First-principles data

When unstrained AuAl2 (Fm-3m) is measured, the volume is 18.00 Å³/atom (diffraction). We ran DFT-PBEsol on purple plague (AuAl2) (Fm-3m) (+1% biaxial strain in the (111) plane) and found that its mean atomic volume is 18 Å^3/atom.
We ran DFT-PBEsol on GaAl2BP4 (Imm2) and found that its mean atomic volume is 18 Å^3/atom.
When NiHfC₂ (No. 129) is calculated with DFT-r2SCAN, the mean atomic volume is 10 Å^3/atom.
Experimentally, Bi4Se3 (R-3m) has a volume of 30.08 Å³/atom (diffraction). When laitakarite (Bi₄Se₃) (No. 166) is calculated with DFT-r2SCAN, the mean atomic volume is 32 Å^3/atom.
We ran PET-OMat-S (machine-learned potential) on Au₂InSb₃ (No. 44) and found that its mean atomic volume is 29 Å^3/atom.
We ran r2SCAN-L on InAu₆Sr₂ (No. 225) (under 0.5 GPa pressure) and found that its mean atomic volume is 24 Å^3/atom.
When InAu₃Ag (No. 15) is calculated with DFT (LDA), the mean atomic volume is 17 Å^3/atom.
We ran r2SCAN+D3(BJ)-ATM on AuYBa₂O₆ (No. 123) (P4/mmm ordered phase, 67% dissimilar pairs) and found that its mean atomic volume is 15 Å^3/atom.